Debye temperature, by material and method

black P (Cmce)
- calculated, r²SCAN+rVV10: 359 K
- experiment: 306 K (single crystal, calorimetric, relaxation calorimetry)
- experiment: 400 K (black)

Ag8SiS6 (Pna21)
- calculated, r²SCAN, from the elastic constants: 177 K
- calculated, r2SCAN: 178 K
- experiment: 164 K (from the speeds of sound, on a polycrystal)
- experiment: 163.8 K (polycrystal, 300 K, from elastic constants, ultrasonic speeds of sound)

BaIr2P2 (I4/mmm)
- calculated, PBEsol: 292.4 K
- calculated, r2SCAN: 295 K
- calculated, PET-OMAD-S (machine-learned potential): 291.1 K
- experiment: 292 K (ThCr2Si2-type tetragonal, ceramic, calorimetric, low-temperature specific heat)

YNi2B2C (I4/mmm)
- calculated, PBE0: 534 K
- calculated, HSE06: 528 K
- calculated, PBE: 523 K
- calculated, PBEsol: 536 K
- calculated, r2SCAN: 545 K
- experiment: 490 K (calorimetric, specific heat)
- experiment: 525 K (body-centred tetragonal borocarbide, single crystal, from elastic constants, resonant ultrasound spectroscopy)
- experiment: 533 K (single crystal, calorimetric, from 8 T normal-state data at 3.5-20 K, heat-pulse thermal relaxation calorimetry)
- experiment: 501 K (single crystal, 77 K, from elastic constants, from ultrasonic single-crystal elastic constants)

Pt3Tl2 (P63/mmc)
- calculated, r2SCAN: 211 K
- experiment: 218 K (hexagonal Pt3Tl2 type, single crystal, calorimetric, low-temperature heat capacity)

SrPdSi3 (I4mm)
- calculated, PBEsol: 384.2 K
- calculated, r2SCAN: 383.7 K
- calculated, PET-OMAD-S (machine-learned potential): 366.7 K
- calculated, HSE06: 388.2 K
- experiment: 359 K (polycrystal, calorimetric, low-temperature heat capacity)

W6Ni6C (Fd-3m)
- calculated, r2SCAN: 451 K
- experiment: 407 K (calorimetric, T^3 term of low-temperature specific heat)

half-Heusler TiCoSb
- calculated, PBE: 409.7 K
- calculated, HSE06: 440 K
- calculated, PET-OMAD-S (machine-learned potential): 399.2 K
- calculated, PBE0: 443 K
- calculated, r2SCAN: 433 K
- experiment: 416 K (polycrystal, from elastic constants, from speeds of sound)
- experiment: 417 K (half-Heusler, from elastic constants, sound velocity measurement)